Computed values

When Ca2RuTaO6 (P4/mmm) is calculated with MACE-MPA-0 (machine-learned potential), the wavenumber of the lowest-lying optical phonon at the Brillouin zone centre (negative if imaginary) is -104.2 cm-1.
We ran GGA-PBE on Ni2TeCS2 (P21) and found that its shortest C nearest-neighbour distance is 1.710 Å and its maximum distance from C to its first-shell neighbors is 2.088 Å.
We ran GW (G0W0 from PBE) on SnGeO4 (Cmmm) and found that its theoretical bandgap energy is 2.6 eV.
We ran r²SCAN on fluorite-type lutetium dihydride (under biaxial strain of +1% in the (111) plane) (remark: without LO-TO splitting) and found that its highest-frequency Γ mode without LO–TO splitting is 1216 cm-1. Experiment gives unstrained LuH2 (Fm-3m) a highest zone-centre phonon of 1200 cm⁻¹ (powder, Raman spectroscopy).
We ran MACE-MPA-0 (machine-learned potential) on Ni2PtRuGe4 (Pm) and found that its bulk elastic modulus is 136 GPa.
We ran rev-vdW-DF2 on PAsO4 (Pnma) and found that its volume is 13 A^3/atom. In the lab, PAsO4 (Pnma) shows a volume of 12.71 Å³/atom (diffraction).
We ran GGA-PBEsol on TlSbZr2O6 (Amm2) and found that its volume is 14 A^3/atom.
We ran GGA-PBE on CdBe3S2Te2 (R3m) and found that its mass density is 4.449 g/cm³, its average nearest-neighbor distance is 2.323 Å, its lattice constant a is 3.918 Å, its lattice constant c is 38.64 Å and its Cd-site bond length averaged over the 4 nearest neighbours is 2.516 Å.
When Bi2MnTe4 (R-3m) (uniaxial ε_[11-20] = +4.5%, ε⊥ = 0) is calculated with PBE+D3(BJ) (remark: not the ground state), the net magnetization is 0.7 μ_B/atom.
We ran GGA-PBEsol on Al4Hf8CN3 (P-3m1) and found that its formation energy is -1.1 eV per atom.
When CoAs (P63/mmc) is calculated with GGA-PBEsol, the theoretical bandgap energy is 0.0 eV. Experimentally, CoAs (Pnma) has a band gap of 0 eV (metallic, no gap).
When ordered ZrSe0.25Te1.75 (P3m1) is calculated with LDA, the D(E) averaged from about 0.4 eV below to about 0.4 eV above EF is 0.513 states/eV per atom.